Calculated properties

1. Zr4Co2In5 (P2/m): PBE net moment 0.00 μB per atom
2. HfSiC₂ (P3m1): MACE-MPA-0 (machine-learned potential) (remark: doubtful: it relaxed to a cell whose proportions differ from the given one's by over 8%) volume 13.0 Å³ per atom
3. Ga₃AlN₄ (P3m1), (0001) biaxial strain, ε = +3%: HSE06@PBE calculated band gap 3.21 eV [experiment: Al0.25Ga0.75N (alloy, amorphous): optical gap = 4.1 eV (film, from transmission cutoff near 300 nm, UV-visible transmission)]
4. MgCrO₄ (Cmcm): optB88-vdW hole mass (harmonic mean over directions) 2.042 m_e
5. AlBNAs (R3m): LDA lowest optical phonon at the zone centre (negative if imaginary) 156.1 cm⁻¹
6. As₂Se₃ (R-3m): LDA volume 21.8 Å³ per atom [experiment: As2Se3 (P21/c): volume = 25.62 Å³/atom (diffraction)]
7. Eu₂TeSe (R-3m): SevenNet-0 (machine-learned potential) lowest optical phonon at the zone centre (negative if imaginary) 61.91 cm⁻¹
8. In₄Ga₃ScN₈ (Pm): MACE-MPA-0 (machine-learned potential) (remark: without LO-TO splitting) top optical phonon 636 cm⁻¹
9. HfMoN₂ (P-3m1): PET-OMat-S (machine-learned potential) (remark: without LO-TO splitting) top optical phonon 508 cm⁻¹
10. InGa₃Se₂S₂ (P3m1), -1.5% [1-100] uniaxial strain: PBE+D3(BJ) volume 24.0 Å³ per atom
11. Ga₅AlP₆ (Cm), (001) biaxial strain, ε = +1%: GFN1-xTB (tight binding) volume 22.6 Å³ per atom
12. PbZrTe₃ (P6₃/mmc): PBE (remark: doubtful) density of states within about 0.2 eV of the Fermi level 0.430 states/eV per atom